| formula | space group | case | observed | theory | remark | computed band gap Eg [eV] |
|---|---|---|---|---|---|---|
| RuAl₂ | I4/mmm, #139 | uniaxial strain ∥ [110]: -1% | unstrained RuAl2 (Fddd): band gap 0.3 eV (polycrystal, 95% dense, Arrhenius fit of resistivity above 500 K) | GGA-PBEsol | - | 0.00 |
| TiZr2Cu | P4mm | - | - | vdW-DF3-opt2 | - | 0.00 |
| Ga2Al3BAs6 | Cm | +1.2% biaxial strain in the (010) plane | - | HSE | - | 1.26 |
| CdSnZn₂Te₄ | I4̄, #82 | biaxially strained by +0.75% in the (001) plane | - | CAM-B3LYP | - | 3.09 |
| InGaB₂As₄ | Cm, #8 | pressure: 5 GPa | - | HSE | - | 0.82 |
| Cr₂OSBr₂ | Pmmn, #59 | pressure: 1 GPa | - | HSE | - | 2.09 |
| VNiAs | Pnma, #62 | under uniaxial strain of +3% in the [100] direction, other dimensions fixed | - | r²SCAN | - | 0.00 |
| L12 Ni₃Al | - | biaxially strained by +2% in the (001) plane | unstrained Ni3Al (Cu3Au type, Pm-3m): band gap 0 eV (a metal, no gap) | HSE | - | 0.00 |
| In₂Al₃As₃Bi₂ | Imm2, #44 | - | - | HSE | - | 0.22 |
| UCdO4 | Cmmm | +2.4% uniaxial strain along [001], other dimensions held | - | HSE | - | 3.83 |
| KMn₂F₇ | Cmmm, #65 | - | - | MGGAC | - | 0.25 |
| In2ZrF6 | P-31m | at 3 GPa | - | HSEsol | - | 2.51 |
| Ca₂VO₄ | I4̄2d, #122 | opposite spins on successive (001) layers | - | r²SCAN | - | 0.84 |
| Cu3Au-type CrPt₃ | - | biaxially strained by +1.5% in the (110) plane | - | BEEF-vdW | - | 0.00 |
| W₂V₂STe₇ | P3m1, #156 | biaxially strained by -2% in the (0001) plane | - | HSE | - | 0.00 |
| Pd₃Te₈ | R3̄, #148 | pressure: 4 GPa | - | LDA | - | 0.00 |
| ScMnRh2 | P4/mmm | - | - | r2SCAN+SOC | - | 0.00 |
| Cd₃SeTe₂ | P3̄m1, #164 | lattice parameters set to Sn₃SeTe₂ values | - | r²SCAN | - | 0.00 |
| GeZrTi₂O₈ | P422, #89 | lattice parameters set to HfZrTi₂O₈ values | - | r²SCAN | - | 0.75 |
| Sb₂S₃ | R3̄c, #167 | pressure: 1 GPa | Sb2S3 (antimonite, Pnma) at ambient pressure: band gap 1.7 eV | HSEsol | - | 1.53 |
| CsUAgS3 | Cmcm | - | - | HSE | doubtful | 2.24 |
| NaScS₂ | R3̄m, #166 | uniaxial strain ∥ [112̄0]: -3% | - | QSGW | - | 3.55 |
| Cu2SnBi | P3m1 | - | - | MGGAC | - | 0.00 |
| gamma′-Pt₃Al | - | biaxially strained by +1% in the (111) plane | - | LDA | - | 0.00 |